Compound, Space group, Case, Theory, Remark, Result, measured
Heusler LiNi₂Ge, -, -, LDA, -, volume 11 Å³ per atom, -
rocksalt KBr, "Fm3̄m, cubic", -, r2SCAN, -, volume 36 Å³ per atom, volume 35.94 Å³/atom (diffraction)
InGa₂Sb₃, "I4̄m2, tetragonal", -, PET-OMAD-S (machine-learned potential), -, VRH shear modulus G 22.87 GPa; E_VRH 58.66 GPa; second-order elastic constant C11 81.62 GPa; second-order elastic constant C12 18.24 GPa; second-order elastic constant C13 34.74 GPa; second-order elastic constant C33 66.06 GPa, -
TiMoC, I-4m2, -, r2SCAN, -, B0 205 GPa, -
Ca₃SbCl₃, "Pm3̄m, cubic", -, HSE06@PBE, -, "theoretical direct gap Eg,dir 2.757 eV", -
MgZnSe₂, "R3̄m, rhombohedral", "uniaxial [0001] strain of -3.6%, laterally clamped", MACE-MPA-0 (machine-learned potential), -, ΔE vs. the undeformed cell 10.09 meV/atom; uniaxial stress σ (positive in tension) -4.576 GPa, -
B2 MgAg, Pm-3m, at 15 GPa, r2SCAN, -, λe-ph 0.163; electron mean free path at room temperature 36.10 nm, -
Mg3SbAs, C2/m, -, PET-OMAD-S (machine-learned potential), -, volume 23 Å³ per atom, -
ScAlN₂, "P4̄m2, tetragonal", "biaxial ε∥ = -0.8%, (001) plane", GW (G0W0 from PBE), -, theoretical bandgap 3.2 eV, -
HfNbC₂, "P4/mmm, tetragonal", -, PBEsol, -, B0 288 GPa, -
Na3As-type Li₃P, -, "(112̄0) biaxial strain, ε∥ = +2%, ε⊥ = 0", LDA, -, hole effective mass (harmonic mean over directions) 0.589 m₀, -
γ-Cu₃Sn, -, -, PBE, -, electronic density of states near the Fermi level (within about 0.2 eV) 0.220 states/eV per atom; Fermi-surface average of vF 12.11 10⁵ m/s, -
rocksalt BaSe, -, -, PBEsol, -, unit-cell parameter a 6.558 Å; theoretical density 5.094 g cm⁻³; mean nearest-neighbour distance 3.279 Å; minimum first-shell distance around Se 3.279 Å; d_max from Se to its first coordination shell 3.279 Å, "a = 6.62 Å (rock-salt), density 5.02 g/cm³ (B1)"
zincblende SiGe, -, 1.5 GPa, PBEsol, -, volume 21 Å³ per atom, -
HfB, "Fm3̄m, cubic", lattice parameters set to HfC values, r2SCAN, -, electronic density of states near the Fermi level (within about 0.2 eV) 0.460 states/eV per atom; Fermi-surface average of vF 7.804 10⁵ m/s, -
Ti2AlC MAX phase, P63/mmc, +1.5% biaxial strain in the (0001) plane, r2SCAN, -, room-temperature resistivity 12 μΩ-cm, unstrained Ti2AlC (P63/mmc): resistivity 36 μΩ cm (295 K)
GaBAs2, P-4m2, -, PBEsol, without LO-TO splitting, highest optical phonon frequency at Γ 606 cm-1, -
rock-salt ZrN, Fm-3m, +2.4% biaxial strain in the (001) plane, PET-OMAD-S (machine-learned potential), -, ΔE vs. the undeformed cell 22.75 meV/atom; mean biaxial stress (tension positive) 12.21 GPa, -
hcp Hf, "P6₃/mmc, hexagonal", "biaxial ε∥ = +2%, (0001) plane", PBE, -, volume 23 Å³ per atom, unstrained Hf (P63/mmc): volume 22.35 Å³/atom (diffraction)
rocksalt ZnSe, -, -, MACE-MPA-0 (machine-learned potential), -, energy relative to zinc blende 294.6 meV/atom, -
cubic CdF₂, -, lattice parameters set to CaF₂ values, PBEsol, -, hole effective mass (harmonic mean over directions) 2.744 m₀, -
B3P2N, Imm2, -, PBE+D3(BJ), -, formation energy per atom -0.5 eV atom⁻¹, -
NaMgAs, P4/nmm, +2% biaxial strain in the (001) plane, PET-OMat-S (machine-learned potential), -, ΔE vs. the undeformed cell 3.650 meV/atom; mean biaxial stress (tension positive) 1.191 GPa, -
white tin (Sn), -, -, PBEsol, -, unit-cell parameter a 5.793 Å; unit cell dimension c 3.205 Å; theoretical density 7.331 g cm⁻³; mean nearest-neighbour distance 3.005 Å; avg. distance from Sn to its 6 NNs 3.072 Å, "a = 5.831, c = 3.182 Å (βSn, in Ni-P-Sn multiphase sample, may dissolve Ni, XRD), density 7.31 g/cm³ (β (white), 293 K)"